Simulation summary

compound, space group, case, measured, functional, volume per atom [A^3/atom]
hexagonal WMo2AlC2, "P63/mmc, #194", -, -, SevenNet-0 (machine-learned potential), 12.3
CaGaH5, P21, -, -, DFT-r2SCAN, 10.6
tetragonal MgLaCuGa2, "I-4m2, #119", -, -, MACE-MPA-0 (machine-learned potential), 20.9
D022 TaAl3, I4/mmm, +2% biaxial strain in the (001) plane, "unstrained TaAl3 (I4/mmm): volume = 15.75 Å³/atom (293 K, diffraction)", DFT-PBEsol, 16.1